We ran GGA-PBEsol on a (110)-oriented Al<sub>2</sub>NP surface (space group Pmc2<sub>1</sub>, orthorhombic) (9.0 Å film) and found that its electron affinity is 3.58 eV.

When a sheet of La2GeI2 (space group P-3m1) (1 layer) is calculated with r2SCAN+rVV10, the electron affinity is 4.45 eV.

We ran AM05 on a (11-20)-oriented BiInCsH surface (space group P3m1, trigonal) (4.8 Å film) and found that its electron affinity is 2.22 eV.

We ran vdW-DF3-opt1 on a 2D form of PdTeI<sub>2</sub> and found that its electron affinity is 5.49 eV.

We ran rev-vdW-DF2 on a 2D form of ruthenium diselenide (RuSe<sub>2</sub>) (space group C2/m, monoclinic) (2 layers) and found that its electron affinity is 4.70 eV.

When the (110) surface of GaAlNP (space group Pmc21) (15.2 Å film) is calculated with r2SCAN+D3(BJ)-ATM, the electron affinity is 4.01 eV.

When a sheet of Ga2Te5 is calculated with LDA, the electron affinity is 4.36 eV.

When a (010)-oriented Ga<sub>2</sub>SSe<sub>2</sub> surface (space group Cm, monoclinic) (5.6 Å film) is calculated with HSE12s, the electron affinity is 3.96 eV.

We ran r²SCAN on a (110)-oriented HgPb<sub>2</sub>O<sub>2</sub>Cl<sub>2</sub> surface (space group C2/m, monoclinic) (3.7 Å film) and found that its electron affinity is 2.38 eV.

When a 2D form of PtHfS<sub>4</sub> (space group C2/m, monoclinic) (1 layer) is calculated with MS-B86bl, the electron affinity is 4.53 eV.

When a (11-20)-oriented delafossite copper(I) aluminate surface (space group R-3m, rhombohedral) (5.7 Å film) is calculated with r2SCAN-L, the electron affinity is 2.92 eV.

We ran LDA on a (010)-oriented SrHN surface (space group Cmcm, orthorhombic) (12.6 Å film) and found that its electron affinity is 1.88 eV.

When a (11-20)-oriented GdRbO<sub>2</sub> surface (space group R-3m, rhombohedral) (5.3 Å film) is calculated with PBEsol+SOC, the electron affinity is 1.57 eV.

When a (11-20)-oriented BiSF surface (space group P6<sub>3</sub>mc, hexagonal) (4.0 Å film) is calculated with r2SCAN+rVV10, the electron affinity is 3.19 eV.

When a (010)-oriented LiNaTe surface (space group Pnma, orthorhombic) (6.8 Å film) is calculated with rSCAN, the electron affinity is 2.58 eV.

We ran rVV10 on a 2D form of germanium monosulfide (GeS) (space group P6<sub>3</sub>mc, hexagonal) (3 layers) (remark: doubtful: the smearing may have much effect on the result) and found that its electron affinity is 6.04 eV. In the lab, GeS (Pnma) shows an electron affinity of 4.11 eV (photoemission ionisation energy minus band gap).